Simulation summary

crystal; symmetry; case; theory; remark; result; experimental value
monoclinic InSe; No. 12; -; HSE06+D3(BJ); -; computed band-gap energy 1.1 eV; InSe (layered): band gap 1.29 eV (indirect)
tetragonal CuHfSc; No. 129; -; DFT-LDA; doubtful: it includes the strain energy of another functional's geometry; formation enthalpy -0.1 eV/atom; -
orthorhombic Si6TaTiV; No. 42; -; HSE06 hybrid DFT; -; V/N 14 Å^3/atom; -
tetragonal AlTi2Zr3; No. 123; -; r2SCAN meta-GGA; -; "D_calc 5.469 g/cm3; mean nearest-neighbour (NN) spacing 3.023 Å; lattice parameter along the a axis 3.087 Å; lattice parameter c 12.63 Å; ⟨dNN⟩ (Al site, 12-fold coordination) 3.026 Å"; -
trigonal Cl6Cs2Pu; No. 164; -; PET-OMat-S (machine-learned potential); -; formation enthalpy -2.1 eV/atom; formation enthalpy -1982 kJ/mol (298.15 K, selected value of the NEA critical review)
cubic CrFeTa2; No. 225; +3% biaxial strain in the (001) plane; HSE06 hybrid DFT; -; lowest zone-center optical phonon frequency (negative if imaginary) 148.6 cm-1; -
monoclinic CdGa2Se2Te2; No. 5; -; GGA-PBEsol; -; mean bond length at the Ga site for 2-fold coordination 2.440 Å; -
LaPdGaSn; R3m; -; GGA-PBEsol; without LO-TO splitting; maximum zone-center phonon frequency (no LO-TO splitting) 186 cm-1; -